First-principles data

PBEsol predicts that Au₂BiSr₂ in Cmmm has a mean atomic volume of 27 Å3/atom.
PBEsol predicts that rutile-type CaCl₂ has a mean atomic volume of 28 Å3/atom. In the lab, CaCl2 (Pnnm) shows a volume of 28.09 Å³/atom (diffraction).
PBEsol gives Al₂O₆Sr₃ in I4/mmm a mean atomic volume of 13 Å3/atom.
PBEsol gives CoMn₃ in P4/mmm (remark: doubtful) a mean atomic volume of 11 Å3/atom.